Simulation summary

* Ag2PbSnCl6 (space group R3), neutral Ag vacancy (site 1 of 2), 30-atom cell: DFT-PBEsol (remark: doubtful: the moment doesn't fit the electron count, so bands are partly filled on this k-mesh) total magnetic moment per cell 0.778 Bohr magnetons, largest single-site spin moment (m<sub>max</sub>) 0.180 Bohr magnetons
* RuI<sub>3</sub>, Co substitutional on Ru (CoRu) in a sheet, 1-in-8 replacement: HSE12 (remark: doubtful: the cell isn't fully relaxed) theoretical widest band gap in the vicinity of the Fermi level 1.821 eV, theoretical HOMO-LUMO gap 1.821 eV, total magnetic moment per cell 5 Bohr magnetons, largest single-site spin moment (m<sub>max</sub>) 0.879 Bohr magnetons
* B2CV6 (space group R-3): WC (remark: doubtful: it includes the strain energy of another functional's geometry) ΔE<sub>mix</sub> vs. P-3m1 CV<sub>2</sub> and P-3m1 BV<sub>2</sub> 4.693 meV per atom
* LaAuAsH (space group P3m1): PET-OMat-S+D3(BJ) (machine-learned potential) elastic stiffness c44 54.62 GPa, ν<sub>H</sub> 0.286, longitudinal acoustic velocity (polycrystalline average) 3.907 km/s, polycrystalline transverse sound velocity 2.140 km/s, elastic-constant Debye temperature T<sub>D</sub> 270.2 K
* Pb<sub>2</sub>Sn<sub>2</sub>TiTa<sub>11</sub> (space group C2): DFT-HSE06 theoretical E<sub>gap</sub> 0.00 eV
* InCu<sub>3</sub>Ag (space group P-1), (001) surface plane, film thickness 6.1 Å: HSEsol (remark: doubtful: it includes the strain energy of another functional's geometry) surface energy per unit area 1.14 J m-2
* CoNb<sub>2</sub>TiHf<sub>3</sub>Sb<sub>2</sub> (space group Amm2): OFR2 volume 18.7 A^3/atom
* Mg<sub>2</sub>Si (space group Pnma), (001) surface plane, film thickness 4.0 Å: DFT-HSE06 valence band maximum below the vacuum level 3.15 eV
* Pb4F7I (space group Cmcm), neutral F vacancy (11-fold site), 24-atom cell, from the pure elements: SevenNet-l3i5 (machine-learned potential) formation energy E<sub>f</sub> 3.91 eV
* ZnAs2 (space group P21/c), Ga substituting for Zn (site 1 of 2), 1 in 16: DFT-HSE06 theoretical widest band gap in the vicinity of the Fermi level 0.882 eV, theoretical HOMO-LUMO gap 0.000 eV; vs lab value: undoped ZnAs2 (P21/c): band gap = 0.92 eV
* Sr2LuBiO6 (space group C2/m), neutral Lu-on-Sr antisite, 30-atom cell: DFT-r2SCAN total magnetic moment per cell 1 Bohr magnetons, largest single-site spin moment (m<sub>max</sub>) 0.150 Bohr magnetons
* zircon-type ZrSiO<sub>4</sub>, W substitutional on Si (WSi), 1-in-6 replacement: DFT-HSE06 theoretical widest band gap in the vicinity of the Fermi level 3.290 eV, theoretical HOMO-LUMO gap 2.173 eV, total magnetic moment per cell 2 Bohr magnetons, largest single-site spin moment (m<sub>max</sub>) 1.400 Bohr magnetons; vs lab value: undoped ZrSiO4 (body-centred tetragonal, I41/amd): band gap = 6.5 eV (approximate)
* Au<sub>2</sub>In<sub>3</sub>Sb<sub>5</sub> (space group C2/m): TM (remark: doubtful: it includes the strain energy of another functional's geometry) ΔE<sub>f</sub> 0.02 eV/atom
* In<sub>2</sub>Ba<sub>3</sub>As<sub>3</sub>P (space group Cm): DFT-r2SCAN ΔE<sub>mix</sub> vs. C2/m Ba<sub>3</sub>In<sub>2</sub>As<sub>4</sub> and C2/m Ba<sub>3</sub>In<sub>2</sub>P<sub>4</sub> 12.38 meV per atom
* PtIr<sub>2</sub> (space group Cmcm): r2SCAN+rVV10 near-Fermi-level density of states (DOS, window half-width ≈ 0.4 eV) 1.133 states/eV per atom
* IrTaGe (space group F-43m), (110) surface plane, film thickness 8.4 Å: DFT-r2SCAN ⟨d<sub>NN</sub>⟩ 2.522 Å, vertical distance between the film's topmost and bottommost nuclei 6.548 Å, separation of the closest pair of atoms 2.489 Å
* Ga<sub>5</sub>Cu<sub>6</sub>Sc<sub>3</sub> (space group C2/m), neutral vacancy on the Ga sublattice (VGa) (5-fold site), 28-atom host supercell: DFT (LDA) near-Fermi-level density of states (DOS, window half-width ≈ 0.4 eV) 0.522 states/eV per atom
* W<sub>2</sub>Zr<sub>13</sub>Hf<sub>3</sub>P<sub>18</sub> (space group C2), two solute atoms near each other: DFT-r2SCAN cell parameter a 12.33 Å, unit-cell parameter b 11.13 Å, lattice parameter c 10.47 Å, d<sub>min</sub>(W–W) 2.858 Å
* Al<sub>4</sub>In<sub>4</sub>P<sub>3</sub>As<sub>5</sub> (space group Cm), neutral vacancy on the In sublattice (VIn) (site 4 of 4), 32-atom supercell, referenced to the pure elements: DFT-HSE06 (remark: doubtful: it includes the strain energy of another functional's geometry) formation energy E<sub>f</sub> 4.38 eV
* In<sub>2</sub>SiS<sub>3</sub> (space group P-1): DFT (LDA) average electron effective mass 0.41 m_e
* Ag<sub>2</sub>ZnY<sub>3</sub> (space group P-3m1): DFT-PBEsol ΔE<sub>f</sub> -0.36 eV/atom
* cinnabar-type HgO, Te substitutional on O (TeO), 1-in-12 replacement: r2SCAN+D3(BJ)-ATM theoretical widest band gap in the vicinity of the Fermi level 1.243 eV, theoretical HOMO-LUMO gap 1.243 eV; vs lab value: undoped HgO (Pnma): band gap = 2.19 eV (powder, photoconductivity)
* HfZr2N (space group Immm): DFT-PBEsol (remark: without LO-TO splitting) highest optical phonon frequency at Γ 569 cm⁻¹
* Mg<sub>4</sub>CaSrO<sub>6</sub> (space group C2): DFT-HSE06 volume 11.5 A^3/atom